DFT results

orthorhombic CuNiSb2 (111) [Pnnm], nonmagnetic calculation by r2SCAN meta-GGA -> surface energy 0.63 J/m2
Sr2CrWO8 [I-4] by r2SCAN meta-GGA -> volume 14.3 Å³/atom
orthorhombic niobia (Nb2O5) [Pmmn] by r2SCAN+rVV10 -> volume 13.9 Å³/atom [experiment: Nb2O5 (C2/c): volume 11.91 Å³/atom (diffraction)]
trigonal W3NaCN3 [P-3m1] by r2SCAN meta-GGA -> magnetic moment 0.00 μB/atom